First-principles data

- Ni3CoSi8 (Pmmm, No. 47), uniaxially strained by +2.4% along [001]: DFT (PBEsol) longest Ni–neighbour distance in the first coordination sphere 2.359 Å, mean lateral strain ε_lat -0.716 %
- alpha-Si3N4 (P31c), -3% biaxial strain in the (0001) plane: GFN1-xTB (tight binding) hole effective mass (harmonic mean over directions) 3.447 m0, strain energy per atom 22.75 meV/atom, half-trace of the in-plane stress tensor (compression negative) -10.74 GPa
- Hg2Cd4Se3Te3 (P3m1): DFT (PBEsol) formation enthalpy -0.35 eV/atom
- ZnCdS2 (P3m1, No. 156): PET-OMAD-S (machine-learned potential) min. optical phonon freq. at Γ (imag. as negative) 53.86 cm-1
- Na2Sb2TeSe3 (Pm, No. 6), -3% equibiaxial strain in (001): DFT (PBEsol) (remark: doubtful) static dielectric constant κ 42.9
- PtS (P42/mmc), +1% biaxial strain in the (001) plane: GFN1-xTB (tight binding) (remark: doubtful: it relaxed to a cell whose proportions differ from the given one's by over 8%) strain energy per atom 0.887 meV/atom, half-trace of the in-plane stress tensor (compression negative) 0.796 GPa
- NbTaAgLiO6 (R3, No. 146): DFT (PBE) (remark: doubtful) hole effective mass (harmonic mean over directions) 2.031 m0
- InMgP2C2 (Pmm2, No. 25): PET-MAD-S 1.6 (machine-learned potential) V/N 17.1 Å³ per atom
- Janus SnSSe (P3m1), +0.75% biaxial strain in the (0001) plane: DFT-LDA effective mass of electrons 0.28 m0
- zinc silicon nitride (R3m, No. 160), (10-10) in-plane biaxial strain of +3%, no out-of-plane cell relaxation: HSE06 hybrid DFT calculated band gap 1.61 eV
- ScYN2 (R-3m, No. 166): DFT (PBEsol) D_calc 5.281 g cm⁻³, mean nearest-neighbour (NN) spacing 2.313 Å
- chalcopyrite zinc silicon arsenide: DFT (PBE) V/N 22.3 Å³ per atom
- B2 ErZn (Pm-3m): PET-OMat-S (machine-learned potential) (remark: not the ground state) compression modulus 60 GPa
- NiPt2IrSi4 (Pm, No. 6): DFT (PBE) V/N 14.4 Å³ per atom
- PtNa2O2 (Immm, No. 71), (001) in-plane biaxial strain of +2.4%, no out-of-plane cell relaxation: DFT (PBE) effective mass of electrons 0.90 m0
- NbFe3Li3O8 (R-3m, No. 166): DFT (PBE) max. atomic spin moment m_s 3.866 μ_B
- As2SeTe2 (R3m, No. 160): DFT-LDA (remark: doubtful: the gap is so narrow that the bands may be crossed or inverted) calculated minimum vertical band gap 0.156 eV
- Zn8S4Se3Te (P3m1, No. 156): GLLB-SC effective mass of electrons 0.15 m0
- Sn2Nb2S6TeSe (P3m1, No. 156): rVV10 formation enthalpy -0.65 eV/atom
- 2H-silver nickelate (P6_3/mmc, No. 194): LDA+U density of states within about 0.2 eV of the Fermi energy 0.351 states/eV per atom, spin polarization near the Fermi level 99.98 %, max. atomic spin moment m_s 1.156 μ_B [experiment: AgNiO2 (2H hexagonal, charge-ordered sqrt3 x sqrt3 cell, P6322): ordered moment = 1.522 μB (for Ni, 4 K, neutron powder diffraction)]
- Nb2WMo (Pmm2), -1% biaxial strain in the (001) plane: DFT (PBE) longest Nb–neighbour distance in the first coordination sphere 3.285 Å, lattice strain Δd/d_0 of the (001) planes 1.119 %
- B1 lead sulphide: revPBE V/N 27.7 Å³ per atom [experiment: volume = 25.91 Å³/atom (150 K, diffraction)]
- NbTaN2 (P321, No. 150): DFT (PBE) (remark: doubtful: it includes the strain energy of another functional's geometry) formation enthalpy -1.28 eV/atom
- AlTlH4 (I4/mcm, No. 140), +4.5% equibiaxial strain in (001): DFT-LDA (remark: doubtful: the gap is so narrow that the bands may be crossed or inverted) calculated band gap 0.04 eV